DFT results

CuPdBiSe₃ (space group P2₁2₁2₁) was studied in PET-OMat-S+D3(BJ) (machine-learned potential) (remark: doubtful: it relaxed to a cell whose proportions differ from the given one's by over 8%), where its formation enthalpy equals -0.29 eV per atom.
ScCr2Te4 (space group C2/m) was studied in DFT (r2SCAN), where its magnetic moment per atom equals 1.00 μ_B/atom.
The (100) surface plane of ordered Mg₀.₂Cd₀.₈Se (space group I-4) (9.6 Å film) was studied in HISS (remark: doubtful: it includes the strain energy of another functional's geometry), where its surface energy σ equals 0.71 J m-2.
Within hybrid DFT (HSE06), the (11-20) surface of CdCN2 (space group R-3m) (15.9 Å film) is found to have a CBM depth below vacuum of 2.22 eV.
Within r2SCAN+D3(BJ), the (100) surface plane of Ba₂Au₂Sn (space group Immm) (4.8 Å film) is found to have a CBM depth below vacuum of 2.46 eV.
The (010) surface plane of Sn₂Ge₃SeTe₄ (space group Imm2) (12.0 Å film) was studied in DFT (LDA), where its CBM depth below vacuum equals 3.97 eV.
The (010) surface plane of SrZn₂Al₅ (space group Immm) (18.3 Å film) was studied in MS-B86bl, where its work function φ equals 3.92 eV.
Within HISS, the (11-20) surface plane of Na₂Ta₂SeS₃ (space group P3m1) (8.5 Å film) is found to have a calculated bandgap of 0.00 eV.
Within PBEsol+SOC, a neutral missing copper atom in KMgCuS₂ (space group P2/c) (40-atom cell) is found to have a cell spin magnetic moment of 1 Bohr magnetons, a max. atomic spin moment ms of 0.261 Bohr magnetons and a magnitude of the largest atomic orbital magnetic moment of 0.004 Bohr magnetons.
Hf5Al11 (space group P4mm) was studied in DFT (r2SCAN), where its lattice parameter along the a axis equals 4.044 angstrom and its c lattice constant equals 16.93 angstrom.
Zr₃Ti₂Ag (space group P4/mmm) was studied in DFT-PBEsol, where its lattice parameter along the a axis equals 3.064 angstrom, its c lattice constant equals 12.41 angstrom, its theoretical density equals 6.803 g/cm³, its average nearest-neighbor distance ⟨dNN⟩ equals 2.976 angstrom and its Ti–neighbour distance averaged over the 12 closest atoms equals 3.009 angstrom.
Within DFT (r2SCAN), Ag₃PdZn₂Si₄ (space group C2) is found to have a calculated bandgap of 0.00 eV.
rock salt CdS was studied in DFT (r2SCAN), where its lattice parameter along the a axis equals 5.453 angstrom. In experiments on CdS (Fm-3m), a = 5.464 Å (powder).
Within DFT (r2SCAN), the (001) surface plane of Ag₃Sn₄ (space group C2/m) (11.1 Å film) is found to have a mean density of states in a window of roughly ±0.2 eV centred on EF of 0.333 states/eV per atom.
Within WC, a neutral Xe interstitial in BaMnZnF6 (space group P312) (27-atom cell) is found to have a cell spin magnetic moment of 15 Bohr magnetons and a max. atomic spin moment ms of 4.072 Bohr magnetons.
Phosphorus on the oxygen site (site 2 of 3) in LaBiAl₂O₆ (space group Imm2) (16.7% P) was studied in DFT-PBEsol (remark: doubtful), where its cell spin magnetic moment equals 0.179 Bohr magnetons and its max. atomic spin moment ms equals 0.079 Bohr magnetons.
A neutral missing cesium atom in Cs₂IrClBr₅ (space group I4mm) (36-atom cell, from the pure elements) was studied in MS-B86bl (remark: doubtful: it includes the strain energy of another functional's geometry), where its ΔEf equals 4.35 eV.
Within r2SCAN+SOC, Nb substituting for Ta (site 1 of 2) in TiTaC (space group R3m) (1 in 8) is found to have a mean density of states in a window of roughly ±0.4 eV centred on EF of 0.605 states/eV per atom.
TbAl2Si2 (space group P-3m1) was studied in DFT-PBEsol, where its cell volume per atom equals 19.6 Å³ per atom. Experimentally, TbAl2Si2 (P-3m1) has a volume of 20.00 Å³/atom (diffraction).
A neutral missing titanium atom (site 2 of 2) in HfTi₂SiO₈ (space group Imm2) (48-atom cell) was studied in r2SCAN+D3(BJ) (remark: doubtful: the cell's symmetry or starting geometry may have kept it from a lower structure), where its max. atomic spin moment ms equals 0.568 Bohr magnetons.
Fe₃CoNi₂Ge₃ (space group Amm2) was studied in r2SCAN+rVV10, where its magnetic moment per atom equals 0.91 μ_B/atom.
A neutral Y vacancy (11-fold site) in Y6PdBi2 (space group P31m) (27-atom cell) was studied in DFT (r2SCAN), where its mean density of states in a window of roughly ±0.4 eV centred on EF equals 1.064 states/eV per atom.
Within revTPSS, Li₈TaO₆ (space group R-3) is found to have a mean density of states in a window of roughly ±0.4 eV centred on EF of 0.342 states/eV per atom.
A sheet of TiCl3 was studied in PBEsol+SOC, where its work function φ equals 5.12 eV.